zinc-blende ZnTe, ε_biax = +2% in the (111) plane, all other strains zero
functional: DFT (PBE)
remark: without LO-TO splitting
highest Γ-point phonon frequency: 161 cm⁻¹
experimental value: unstrained ZnTe (zinc blende, F-43m): highest zone-centre phonon = 177 cm⁻¹ (single crystal, 300 K, off-resonance Raman)

rhombohedral Ga1 In1 O4 Zn1 (R3m, #160)
functional: SevenNet-0 (machine-learned potential)
remark: without LO-TO splitting
highest Γ-point phonon frequency: 593 cm⁻¹

B20 CoGe (P2_13, #198), at p = 6 GPa
functional: PET-MAD-S 1.6 (machine-learned potential)
remark: without LO-TO splitting
highest Γ-point phonon frequency: 313 cm⁻¹

Ga1 S2 Tl1, 2D slab, +2% equibiaxial in-plane strain
functional: DFT (PBEsol)
remark: without LO-TO splitting
highest Γ-point phonon frequency: 296 cm⁻¹